When tetragonal Ir₃Cu (space group P4/mmm) is calculated with r2SCAN meta-GGA, the formation energy is 0.06 eV/atom. We ran r2SCAN meta-GGA on a neutral nitrogen monovacancy (V_{N}) in rhombohedral Zr₈O₂N₃ (space group R-3m) (N-rich conditions) and found that its formation energy is 3.42 eV. When tetragonal Cs₃Mg₂Cl₇ (space group I4/mmm) is calculated with r²SCAN+rVV10, the formation energy is -2.35 eV/atom. When a neutral palladium monovacancy (V_{Pd}) in orthorhombic palladium disulfide is calculated with r²SCAN+rVV10, the change of the net moment by a vacancy is 0.00 μB. When the cubic LiRuIn₂(111) surface (space group Fm-3m) (same facet, different termination) is calculated with r2SCAN meta-GGA, the surface energy is 0.97 J/m2. We ran r2SCAN meta-GGA on Pt3Be2Zn (space group P4/mmm) and found that its bulk modulus is 215 GPa. When orthorhombic Y₃AsS₂ (space group Immm) is calculated with r2SCAN meta-GGA, the volume is 22.3 Å³/atom. We ran the study of doping limits (r²SCAN, against HSE06's band edges) on tetragonal ordered CuIn₀.₅Ga₀.₅Te₂ (space group I-4) and found that its n-type doping limit below the conduction-band bottom is 0.43 eV, its p-type doping limit above the valence-band top is -0.30 eV and its lower doping limit is -0.30 eV. When the orthorhombic Dy₃Rh₂Ga₉(001) surface (space group Immm) is calculated with r2SCAN meta-GGA, the adsorption energy of whole H2O in r2SCAN is -0.96 eV. We ran r2SCAN meta-GGA on the tetragonal SrLa₂Sc₂O₇(101) surface (space group I4/mmm) and found that its surface energy is 0.97 J/m2. We ran r2SCAN meta-GGA on the hexagonal BiInO₂(10-10) surface (space group P6₃/mmc) and found that its adsorption energy of whole H2 in r2SCAN is -0.10 eV. We ran r2SCAN meta-GGA on the (110) surface of BiNbO4 (space group Cmc21) and found that its surface energy is 0.77 J/m2. We ran r²SCAN+rVV10 on HfTe5 (space group Cmcm) and found that its elongation of the equilibrium shape is 1.52, its flatness of the equilibrium shape is 2.6, its share of the equilibrium shape on its main form of face is 49 %, its mean surface energy of the equilibrium shape is 0.27 J/m², its formation energy of a 5 nm particle is -0.411 eV per atom and its sphericity of the equilibrium shape is 0.75. When Zn on Ge's site in Sn3GeO5 (space group P21) is calculated with the study of a defect (r²SCAN, against HSE06's band edges, with one trapped carrier's self-interaction removed), the defect's formation energy in mid-gap, under the growth that favours it is 0.09 eV. When InZr4Te8 (space group R-3m) is calculated with r²SCAN+rVV10, the density is 5.87 g/cm³, the energy above competing phases is 25 meV/atom, the cohesive energy is 4.54 eV/atom and the states at Fermi level is 0.35 per eV per atom. When NbCo2Al4 (space group R-3m) is calculated with r2SCAN meta-GGA, the magnetic moment is 0.00 μB/atom. We ran DFT (PBEsol) on the cubic ZrNi₄In(331) surface (space group F-43m) (ISPIN = 1) and found that its surface energy is 2.14 J/m2. When the rhombohedral Mg₂RhCu₃(11-23) surface (space group R-3m) is calculated with r²SCAN+rVV10, the surface energy is 1.70 J/m2. When orthorhombic CeTc₄P₂ (space group Cmmm) (pH: 7) is calculated with a Pourbaix diagram (r²SCAN, with tabulated energies of ions and oxides), the driving force to decompose in water at pH 7 and 1.23 V is 6.74 eV per atom, the share of its atoms other than O and H that dissolve or leave as gas at pH 7 and 1.23 V is 86 % and the volume of the solids with oxygen that it turns into at pH 7 and 1.23 V, over its own is 0.4. When wurtzite beryllium oxide (space group P6₃mc) is calculated with DD-RSH-CAM, the theoretical excess of the least direct gap over the band gap by DD-RSH-CAM is 0.00 eV. We ran the study of a defect in HSE06 (with r²SCAN's lattice and size correction) on a fluorine interstitial (Fᵢ) in monoclinic Cu₂CdGeTe₂S₂ (space group C2) and found that its defect's acceptor level by HSE06, above the valence-band top is 0.06 eV and its defect's deepest level by HSE06, from the nearer band edge is 0.06 eV. When the orthorhombic Fe₅Ga₃Ge₂(011) surface (space group Cmcm) is calculated with r2SCAN meta-GGA, the surface energy is 1.48 J/m2. We ran r²SCAN+rVV10 on hexagonal LiSrP (space group P6₃/mmc) and found that its density is 3.16 g/cm³, its energy above competing phases is -72 meV/atom and its cohesive energy is 3.53 eV/atom. We ran optB86b-vdW on Ag2HgI2 (space group R-3m) and found that its volume is 37.0 Å³/atom. When GeSiTe3 (space group C2/c) is calculated with r²SCAN+rVV10, the density is 4.56 g/cm³, the energy above competing phases is 44 meV/atom and the cohesive energy is 3.29 eV/atom. We ran r2SCAN meta-GGA on tetragonal ordered Hg₀.₅Cd₀.₂₅Zn₀.₂₅S (space group I-42m) and found that its electronic permittivity by r2SCAN is 7.24. We ran r²SCAN+U, scaled to measurement on rhombohedral Zn₃BeS₄ (space group R3m) and found that its energy of Mn²⁺'s emission from r2SCAN+U is 2.10 eV. We ran r2SCAN meta-GGA on tetragonal Ca₂Pt₄GaGe₃ (space group P-4m2) and found that its magnetic moment is 0.00 μB/atom. We ran r²SCAN+rVV10 on the (001) surface of K2Th2Se5 (space group Cmcm) and found that its surface energy is 0.63 J/m2. When 1T-TiTe2 (space group P-3m1) is calculated with r²SCAN+D4, the elongation of the equilibrium shape is 1, the flatness of the equilibrium shape is 3.42, the share of the equilibrium shape on its main form of face is 57 %, the mean surface energy of the equilibrium shape is 0.30 J/m², the formation energy of a 5 nm particle is -0.749 eV per atom and the sphericity of the equilibrium shape is 0.73. We ran the study of a defect in HSE06 (with r²SCAN+rVV10's lattice and size correction) on a germanium substitutional on aluminum (Ge_{Al}) in trigonal Mg₂Al₂Se₃S₂ (space group P-3m1) and found that its defect's acceptor level by HSE06, above the valence-band top is 0.96 eV, its defect's deepest level by HSE06, from the nearer band edge is 0.96 eV and its Ge's donor level below the conduction-band bottom, by HSE06 is 1.59 eV. We ran r²SCAN+rVV10 on tetragonal ordered InSb₀.₇₅P₀.₂₅ (space group I-42m) and found that its magnetic moment is 0.00 μB/atom.